Task: estimate the GGA-PBE result for δ1-molybdenum mononitride.
Answer: V/N 10.2 Å^3/atom
As measured, MoN (P63mc) has a volume of 10.01 Å³/atom (diffraction).

Task: estimate the r2SCAN+rVV10 result for BiSn3Cs3 (No. 173).
Answer: V/N 54.2 Å^3/atom